Zr4Zn2InGa (space group Cmmm, #65) by MACE-MPA-0 (machine-learned potential) → mean atomic volume 19.5 Å³ per atom
erbium manganite (space group Pnma, #62) by CHGNet 0.3.0 (machine-learned potential) → mean atomic volume 11.5 Å³ per atom [experimental value: ErMnO3 (P63cm): volume = 12.32 Å³/atom (293 K, diffraction)]